Crystal	Space group	Case	Theory	Remark	Result	lab value
NiCoSi	P4/nmm	-	r²SCAN	doubtful	mean atomic volume 11.3 A^3/atom	-
Ti5Ga2N3	R-3m	at 4 GPa	r²SCAN	-	volume change -2.059 %	-
Al5 Ta1 Ti4	P4/mmm	-1.6% biaxial strain in the (001) plane	EAM (force field)	doubtful: it relaxed to a cell whose proportions differ from the given one's by over 8%	mean atomic volume 17.3 A^3/atom	-
barium iron tantalate (Ba<sub>2</sub>FeTaO<sub>6</sub>)	P4/mmm	+1.6% biaxial strain in the (001) plane, other dimensions held	HSE12s	not the ground state	highest spin moment of any atom 4.348 μ_B	-
Cd1 Mg1 Pb1 S4 Sn1	I-4	-	PET-OMat-S (machine-learned potential)	-	mean atomic volume 29.7 A^3/atom	-
Sc2FeZn4Ge2	I4/mmm	on the lattice of Sc2FeAl4Ge2	vdW-DF2	-	net spin moment 0.23 μ_B/atom	-
Bi3 Sb1	Im-3m	-	GGA-PBEsol	doubtful	average Fermi velocity 10.17 10⁵ m/s	-
Au2 Bi1 In2	P-3m1	-	MS2	-	computed electronic band gap 0.00 eV	-
CdZn2STe2	C222	-	MS-B86bl	doubtful: it includes the strain energy of another functional's geometry	E<sub>f</sub> -0.30 eV per atom	-
Fe5Co3PtNi	P4mm	-1.5% uniaxial strain along [110], other dimensions held	MACE-MPA-0 (machine-learned potential)	doubtful: it relaxed to a cell whose proportions differ from the given one's by over 8%	E(ε) − E(0) 2.740 meV/atom; σ (uniaxial, tension positive) -4.857 GPa	-
Hg1 Pb1 Te4 Zn2	P3m1	-	BEEF-vdW	-	E<sub>f</sub> -0.26 eV per atom	-
Zr3TiC2Sn2	P3m1	+3.6% uniaxial strain along [11-20], other dimensions held	PET-OMAD-S (machine-learned potential)	-	E(ε) − E(0) 13.93 meV/atom; σ (uniaxial, tension positive) 7.168 GPa	-
ScIrCoSn	F-43m	-	PBEsol+SOC	-	net spin moment 0.26 μ_B/atom	-
O8 Pt4 Zn1	R-3m	on the lattice of Ni4ZnO8	WC	-	computed electronic band gap 0.00 eV	-
delafossite InAgO2	R-3m	+1.12% shear strain between [1-100] and [11-20]	HSE06	-	mean nearest-neighbour distance 2.107 Å; shortest Ag–X distance (X in the first shell) 2.083 Å; longest Ag bond length in the first coordination shell 2.083 Å	-
H1 In1 Na1 P1	P6<sub>3</sub>mc	-	HSE06	-	crystal density 3.481 g/cm3; mean nearest-neighbour distance 2.179 Å; a 4.095 Å; mean distance d<sub>avg</sub> of the 3 nearest atoms from the P site 2.542 Å	-
La12Ga3Al	P4/mmm	-	GGA-PBEsol	-	elastic stiffness constant C<sub>33</sub> 65.20 GPa; elastic stiffness constant C<sub>44</sub> 29.39 GPa; isotropic Poisson ratio (VRH) 0.285; polycrystalline longitudinal elastic wave velocity v<sub>l</sub> 3.299 km s⁻¹; polycrystalline transverse sound velocity 1.810 km s⁻¹; θ<sub>D</sub>^el 196.7 K	-
μ-Mo<sub>6</sub>Co<sub>7</sub>	-	at 3 GPa	GGA-PBEsol	-	net spin moment 0.14 μ_B/atom	-
Fe1 Nd2 O6 Rh1	P4/mmm	-	GGA-PBEsol	-	near-Fermi-level density of states (DOS, window half-width ≈ 0.2 eV) 1.861 states/eV per atom; spin polarization around the Fermi energy 65.81 %; highest spin moment of any atom 3.038 μ_B	-
C<sub>18</sub>H<sub>4</sub>F<sub>4</sub>N<sub>4</sub>S<sub>4</sub>	P-1	at 1.5 GPa	HISS	-	computed E<sub>g</sub>^dir 2.492 eV; hole effective mass (harmonic mean over directions) 1.500 m_e	-
BaLaFeHfO6	I-4	-	GGA-PBEsol	not the ground state	highest spin moment of any atom 3.978 μ_B; median of the optical transition energies 6.850 eV	-
O6 Ta1 Ti2	P-31c	-	r²SCAN	-	E<sub>f</sub> -3.16 eV per atom	-
Al1 Co2 Mn1	Fm-3m	-0.75% biaxial strain in the (001) plane	GGA-PBEsol	-	net spin moment 1.00 μ_B/atom	unstrained Al1 Co2 Mn1 (Fm-3m): saturation moment per atom = 0.99 μB (polycrystal, 5 K, SQUID magnetometry)
Ni7 Pt1 Sn8	P-3m1	-	CHGNet 0.3.0 (machine-learned potential)	-	mean atomic volume 17.9 A^3/atom	-
CrB-type yttrium monosilicide	Cmcm	+1.5% shear strain between [001] and [010]	rMGGAC	-	near-Fermi-level density of states (DOS, window half-width ≈ 0.2 eV) 0.446 states/eV per atom; average Fermi velocity 4.975 10⁵ m/s	-
C27H22N2O	P-1	at 3 GPa	DD-r2SCANH	-	computed E<sub>g</sub>^dir 3.379 eV	-
Mo1 Nb1 Te4	-	two-dimensional structure	LDA	-	work function Φ 5.33 eV	-
Ag1 Al5 Cu1 Pt1	P4mm	-	r²SCAN	-	crystal density 6.941 g/cm3; mean nearest-neighbour distance 2.674 Å; a 2.829 Å; c-axis length 14.99 Å; mean distance d<sub>avg</sub> of the 8 nearest atoms from the Ag site 2.830 Å	-
iron trigallide (FeGa<sub>3</sub>)	P4<sub>2</sub>/mnm	+1.5% uniaxial strain along [100]	GLLB-SC	-	hole effective mass (harmonic mean over directions) 1.059 m_e	-
Te	Pm-3m	-	vdW-DF2	-	near-Fermi-level density of states (DOS, window half-width ≈ 0.2 eV) 0.704 states/eV per atom; average Fermi velocity 13.55 10⁵ m/s	-
Sr2NiO2Cl2	I4/mmm	spins ferromagnetic	TASK	-	net spin moment 0.17 μ_B/atom	-
ordered GaSe<sub>0.5</sub>S<sub>0.5</sub>	P2/m	-	AK13	-	electron effective mass m* 0.49 m_e	-